Calculated properties

LDA run on calcium cadmium oxide Ca2CdO3 (Immm) finished: formation energy = -2.30 eV atom⁻¹
r2SCAN run on yttrium aluminum gallium selenide Y6AlGaSe4 (C2/m), (001) biaxial strain, ε = +0.5% finished: volume = 25.0 Å3/atom
PBEsol run on NaLiZrSe3 (C2/m), -0.8% biaxial strain in the (001) plane (remark: without LO-TO splitting) finished: maximum zone-center phonon frequency (no LO-TO splitting) = 285 1/cm
LDA run on B2 RhAl (Pm-3m) finished: volume = 12.8 Å3/atom
HSE06 run on mercury magnesium selenide Hg3Mg4Se7 (R3) finished: highest zone-center phonon frequency of the computed cell = 287.8 1/cm
r2SCAN run on fergusonite LuTaO4 (C2/c) finished: volume = 11.8 Å3/atom [measured: LuTaO4 (P2/c): volume 11.92 Å³/atom (diffraction)]
HISS run on Sr-Sc-Au-Ga compound SrScAu2Ga2 (P-3m1) finished: calculated electronic band gap = 0.00 eV
PET-OMAD-S (machine-learned potential) run on Ca3STe2 (P-3m1) (remark: without LO-TO splitting) finished: maximum zone-center phonon frequency (no LO-TO splitting) = 253 1/cm
B1WC run on Ca2CdWO6 (R3) finished: volume = 12.9 Å3/atom
MACE-MPA-0+D3(BJ) (machine-learned potential) run on LiAgIn2Se2S2 (C2) finished: formation energy = -0.69 eV atom⁻¹
LDA run on calcium cadmium arsenide CaCd5As4 (P-3m1) finished: calculated electronic band gap = 0.00 eV
r2SCAN run on Li3YSc2S3Te3 (P31m) finished: formation energy = -1.71 eV atom⁻¹